Task: estimate the MACE-MPA-0+D3(BJ) (machine-learned potential) result for tetragonal rutile SnO₂.
Answer: volume 12.3 Å^3/atom
When it is measured, the volume is 11.92 Å³/atom (diffraction).

Task: estimate the GGA-PBEsol result for H₃Cu₂O₃Br (R-3m).
Answer: volume 10.8 Å^3/atom

Q: What does GGA-PBE give for HgZn3S4 (P3m1)?
A: The volume is 21.7 Å^3/atom.

Task: estimate the GGA-PBEsol result for In₂Sc₅N₇ (C2/m).
Answer: volume 11.6 Å^3/atom